alpha-cristobalite germanium dioxide by DFT-PBEsol -> volume per atom 14.9 Å³ per atom [observed: GeO2 (P42/mnm): volume = 9.20 Å³/atom (diffraction)]
YLuSi2O7 (C2) by DFT-PBE -> hole effective mass mh* harmonically averaged over directions 2.646 m₀, mixing energy relative to Lu2Si2O7 and Y2Si2O7 in the C2/m structure -0.309 meV per atom
orthorhombic ordered Sn0.5Ge0.5O2 (Cmmm) by revTPSS -> theoretical direct band gap 1.147 eV
monoclinic SnPtS2Se2 (Pm), freestanding sheet, 1 layer by PBE+D3(BJ) (remark: doubtful) -> EA 4.96 eV